Simulation summary

r²SCAN predicts that MoNi9As2 (space group P4/mmm) (+3.6% biaxial strain in the (110) plane) has a cell parameter a of 3.574 Å, a c lattice constant of 11.21 Å, a D_calc of 8.993 g/cc, a mean NN distance of 2.448 Å, a minimum first-shell distance around Ni of 2.447 Å and a distance from Ni to its farthest first-shell neighbor of 2.682 Å. r²SCAN predicts that Ba2ScAuO6 (space group #225) has a cell parameter a of 8.204 Å, a D_calc of 7.370 g/cc and a mean NN distance of 2.196 Å. HSE06 gives Al6N5As (space group #146) (-0.5% isotropic strain within the (0001) plane) a cell parameter a of 5.601 Å, a c lattice constant of 15.70 Å, a D_calc of 3.583 g/cc, a mean NN distance of 1.940 Å, a minimum first-shell distance around As of 2.279 Å and a distance from As to its farthest first-shell neighbor of 2.284 Å. r2SCAN+D3(BJ) predicts that Bi8SeS5 (space group C2/m) has a cell parameter a of 26.75 Å, a unit-cell parameter b of 4.184 Å, a c lattice constant of 7.234 Å, a D_calc of 7.871 g/cc, a mean NN distance of 2.868 Å and a conventional unit-cell parameter β of 95.07 degrees. r²SCAN gives Mn2Pd5Cu (space group #139) a cell parameter a of 5.547 Å, a c lattice constant of 7.543 Å, a D_calc of 10.09 g/cc and a mean NN distance of 2.721 Å. r²SCAN predicts that W2Pt4Ni3 (space group #12) (uniaxial strain ∥ [100]: -1.2%) has a cell parameter a of 8.508 Å, a unit-cell parameter b of 3.808 Å, a c lattice constant of 7.990 Å, a D_calc of 17.91 g/cc, a mean NN distance of 2.590 Å and a minimum first-shell distance around Pt of 2.569 Å. HSE06 predicts that RbKH2S2O6 (space group #1) (uniaxial strain ∥ [001]: -1.5%) has a cell parameter a of 5.025 Å, a unit-cell parameter b of 5.865 Å, a c lattice constant of 6.608 Å, a D_calc of 2.663 g/cc, a mean NN distance of 1.544 Å and a minimum first-shell distance around S of 1.479 Å. PBEsol gives TaMnPd6 (space group #123) (at 10 GPa) a cell parameter a of 3.833 Å, a c lattice constant of 7.646 Å, a D_calc of 12.92 g/cc, a mean NN distance of 2.701 Å, a minimum first-shell distance around Mn of 2.710 Å and a distance from Mn to its farthest first-shell neighbor of 2.715 Å. HSE06+D3 predicts that C16H4Cl4N4 (space group P-1) (at 0.5 GPa) has a cell parameter a of 5.773 Å, a unit-cell parameter b of 6.117 Å, a c lattice constant of 10.44 Å, a D_calc of 1.855 g/cc, a mean NN distance of 1.314 Å and a minimum first-shell distance around Cl of 1.703 Å. HSE06 predicts that Cd3ZnSSe3 (space group #156) (uniaxial strain ∥ [1-100]: +1.5%) has a cell parameter a of 4.250 Å, a c lattice constant of 13.86 Å, a D_calc of 5.200 g/cc, a mean NN distance of 2.562 Å, a minimum first-shell distance around Cd of 2.548 Å and a distance from Cd to its farthest first-shell neighbor of 2.650 Å. r²SCAN gives Ti3NbFe (space group #12) a cell parameter a of 15.73 Å, a unit-cell parameter b of 2.994 Å, a c lattice constant of 6.758 Å, a D_calc of 6.255 g/cc, a mean NN distance of 2.596 Å and a conventional unit-cell parameter β of 102.8 degrees. r2SCAN+D3(BJ) gives HfSnS2Te2 (space group #164) (+2% isotropic strain within the (0001) plane) a cell parameter a of 3.874 Å, a c lattice constant of 12.46 Å, a D_calc of 6.321 g/cc, a mean NN distance of 2.748 Å, a minimum first-shell distance around Te of 2.862 Å and a distance from Te to its farthest first-shell neighbor of 2.862 Å. r²SCAN gives Ta3B4 (space group #71) a cell parameter a of 3.136 Å, a unit-cell parameter b of 3.289 Å, a c lattice constant of 14.02 Å, a D_calc of 13.46 g/cc, a mean NN distance of 2.065 Å and a minimum first-shell distance around B of 1.801 Å. Measurements on it find a = 3.133 Å (on the paper's own axes) and a density of 13.6 g/cm³ (Nb3B4 type, X-ray). r²SCAN predicts that NbWCN (space group P3m1) has a cell parameter a of 3.056 Å, a c lattice constant of 10.70 Å, a D_calc of 11.62 g/cc, a mean NN distance of 2.172 Å, a minimum first-shell distance around C of 2.092 Å and a distance from C to its farthest first-shell neighbor of 2.309 Å. HSE06 predicts that Ba2WO5 (space group #62) (+1% isotropic strain within the (001) plane) has a cell parameter a of 7.518 Å, a unit-cell parameter b of 5.785 Å, a c lattice constant of 11.43 Å, a D_calc of 7.197 g/cc, a mean NN distance of 2.088 Å and a minimum first-shell distance around Ba of 2.598 Å. Experiment gives Ba2WO5 (Pnma) a = 7.383, b = 5.714, c = 11.47 Å (single crystal, single-crystal X-ray diffraction, on the paper's own axes). PBEsol gives FeCoGa (space group #194) a cell parameter a of 4.054 Å, a c lattice constant of 4.880 Å, a D_calc of 8.822 g/cc and a mean NN distance of 2.374 Å. PBEsol gives Fe2CoMn3 (space group #10) (at 8 GPa) a cell parameter a of 4.194 Å, a unit-cell parameter b of 2.400 Å, a c lattice constant of 5.906 Å, a D_calc of 9.367 g/cc, a mean NN distance of 2.394 Å and a minimum first-shell distance around Mn of 2.393 Å. HSE06 predicts that MgMnMo2O8 (space group P2) (-0.5% biaxial strain in the (010) plane) has a cell parameter a of 4.727 Å, a unit-cell parameter b of 5.769 Å, a c lattice constant of 4.886 Å, a D_calc of 4.974 g/cc, a mean NN distance of 1.850 Å and a minimum first-shell distance around O of 1.762 Å. PBEsol gives SiO2 (space group #230) a cell parameter a of 13.58 Å, a D_calc of 1.914 g/cc, a mean NN distance of 1.617 Å, a minimum first-shell distance around O of 1.617 Å and a distance from O to its farthest first-shell neighbor of 1.620 Å. Experimentally, SiO2 (amorphous, fused quartz glass) has a density of 2.2 g/cm³ (293 K). PBEsol gives FeCoPd4Ni10 (space group #12) (uniaxial strain ∥ [010]: +0.5%) a cell parameter a of 5.517 Å, a unit-cell parameter b of 15.07 Å, a c lattice constant of 5.094 Å, a D_calc of 9.952 g/cc, a mean NN distance of 2.458 Å and a minimum first-shell distance around Ni of 2.427 Å. r²SCAN gives HfTi2C2 (space group #156) (at 10 GPa) a cell parameter a of 3.091 Å, a c lattice constant of 15.16 Å, a D_calc of 7.892 g/cc, a mean NN distance of 2.115 Å, a minimum first-shell distance around Hf of 2.157 Å and a distance from Hf to its farthest first-shell neighbor of 2.283 Å. r²SCAN gives Ta5NbMo6 (space group #71) (-4.5% isotropic strain within the (100) plane) a cell parameter a of 4.785 Å, a unit-cell parameter b of 6.151 Å, a c lattice constant of 13.02 Å, a D_calc of 13.63 g/cc, a mean NN distance of 2.657 Å and a minimum first-shell distance around Mo of 2.654 Å. HSE06 gives LiLu2NbO6 (space group #14) (-0.8% isotropic strain within the (010) plane) a cell parameter a of 5.213 Å, a unit-cell parameter b of 5.531 Å, a c lattice constant of 9.359 Å, a D_calc of 7.837 g/cc, a mean NN distance of 2.019 Å and a minimum first-shell distance around Lu of 2.167 Å. PBEsol predicts that Ni5Cu2Au2 (space group #71) (-2% isotropic strain within the (001) plane) has a cell parameter a of 3.530 Å, a unit-cell parameter b of 7.574 Å, a c lattice constant of 7.993 Å, a D_calc of 12.65 g/cc, a mean NN distance of 2.479 Å and a minimum first-shell distance around Ni of 2.441 Å. r²SCAN predicts that VMn4Mo5 (space group #123) (remark: doubtful: a missing or small moment may come from starting with too little spin, or none) has a cell parameter a of 2.993 Å, a c lattice constant of 14.90 Å, a D_calc of 9.338 g/cc and a mean NN distance of 2.585 Å. r2SCAN+D3(BJ) predicts that Ti3S4SeTe (space group #156) has a cell parameter a of 3.473 Å, a c lattice constant of 17.81 Å, a D_calc of 4.270 g/cc, a mean NN distance of 2.482 Å, a minimum first-shell distance around S of 2.430 Å and a distance from S to its farthest first-shell neighbor of 2.439 Å. HSE06 gives MgCu2SiS4 (space group #31) (-0.75% isotropic strain within the (100) plane) a cell parameter a of 7.613 Å, a unit-cell parameter b of 6.416 Å, a c lattice constant of 6.148 Å, a D_calc of 3.403 g/cc, a mean NN distance of 2.211 Å and a minimum first-shell distance around Mg of 2.425 Å. In experiments on MgCu2SiS4 (Pmn21), a = 7.563, b = 6.448, c = 6.179 Å (single crystal, single-crystal X-ray diffraction, on the paper's own axes). In experiments on unstrained MgCu2SiS4 (orthorhombic, Pmn21), the density is 3.392 g/cm³ (from X-ray cell). HSE06 predicts that Ta3NbO10 (space group Cm) (-1.6% biaxial strain in the (001) plane) has a cell parameter a of 7.543 Å, a unit-cell parameter b of 7.571 Å, a c lattice constant of 6.842 Å, a D_calc of 7.034 g/cc, a mean NN distance of 1.899 Å and a minimum first-shell distance around O of 1.863 Å. r²SCAN predicts that hexagonal ZrRuP has a cell parameter a of 6.448 Å, a c lattice constant of 3.806 Å, a D_calc of 8.116 g/cc and a mean NN distance of 2.545 Å. When ZrRuP (P-62m) is measured, a = 6.459, c = 3.778 Å (Fe2P type, 298 K). PBEsol predicts that NpI3 (space group P63/m) (remark: not the ground state) has a cell parameter a of 8.548 Å, a c lattice constant of 4.530 Å, a D_calc of 7.158 g/cc and a mean NN distance of 3.206 Å. As measured, NpI3 (orthorhombic, Cmcm) has a density of 6.82 g/cm³. r2SCAN+rVV10 gives Hf4PtSe6Te4 (space group #156) a cell parameter a of 3.837 Å, a c lattice constant of 31.56 Å, a D_calc of 7.814 g/cc and a mean NN distance of 2.695 Å. r²SCAN gives W5MoN6 (space group #156) (-2% isotropic strain within the (0001) plane) a cell parameter a of 2.848 Å, a c lattice constant of 19.44 Å, a D_calc of 13.37 g/cc, a mean NN distance of 1.999 Å, a minimum first-shell distance around N of 1.983 Å and a distance from N to its farthest first-shell neighbor of 2.066 Å.